First-principles data

Q: What does r2SCAN meta-GGA give for tetragonal Mg4Na2Cs2As3P [I4mm, tetragonal] (external pressure of 4 GPa)?
A: The atomic volume is 25.1 Å3/atom.

Task: estimate the r2SCAN meta-GGA result for tetragonal Ti2Ru intermetallic [I4/mmm, tetragonal].
Answer: atomic volume 15.2 Å3/atom

Task: estimate the r²SCAN+D3(BJ) result for tetragonal cadmium tin selenide Cd3SnSe4 [I-42m, tetragonal].
Answer: atomic volume 30.6 Å3/atom

Q: What does SevenNet-l3i5 (machine-learned potential) give for trigonal AlLaCN2O2 [P3m1, trigonal]?
A: The atomic volume is 13.2 Å3/atom.

Q: What does DFT (PBEsol) give for wulfenite (MoPbO4) (external pressure of 6 GPa)?
A: The atomic volume is 13.7 Å3/atom.
Experiment gives MoPbO4 (I41/a) at ambient pressure a volume of 14.88 Å³/atom (diffraction).

Task: estimate the SOGGA11 result for monoclinic strontium thallium gallium phosphide Sr2TlGa3P4 [Cm, monoclinic].
Answer: atomic volume 24.3 Å3/atom

Q: What does PET-MAD-S 1.6 (machine-learned potential) give for rhombohedral rubidium scandium telluride RbScTe2 [R-3m, rhombohedral]?
A: The atomic volume is 34.2 Å3/atom.

Q: What does GFN1-xTB (tight binding) give for trigonal SbAl3P4 [P3m1, trigonal]?
A: The atomic volume is 22.5 Å3/atom.

Task: estimate the WC result for CsBiIn2Br6 [R3].
Answer: atomic volume 40.3 Å3/atom

Q: What does PBEsol+U give for hexagonal silver copper gallium oxide AgCuGa2O4 [P-6m2, hexagonal]?
A: The atomic volume is 11.4 Å3/atom.

Task: estimate the DFT-LDA result for tetragonal W8Hg intermetallic [I4/mmm, tetragonal].
Answer: atomic volume 15.9 Å3/atom

Q: What does MACE-MPA-0+D3(BJ) (machine-learned potential) give for trigonal hafnium platinum sulfide HfPt3S8 [P-3m1, trigonal] (-1.5% equibiaxial strain in (0001))?
A: The atomic volume is 18.8 Å3/atom.

Task: estimate the Stillinger-Weber (force field) result for orthorhombic Hg4Se3S [Amm2, orthorhombic].
Answer: atomic volume 29.4 Å3/atom

Task: estimate the AM05 result for hexagonal Ti2Al intermetallic [P63/mmc, hexagonal].
Answer: atomic volume 16.1 Å3/atom

Task: estimate the HSEsol+SOC result for tetragonal TiNb2Al2 intermetallic [P4/mbm, tetragonal].
Answer: atomic volume 16.5 Å3/atom

Task: estimate the r2SCAN meta-GGA result for ZrNbSi2As2 [P4mm].
Answer: atomic volume 17.1 Å3/atom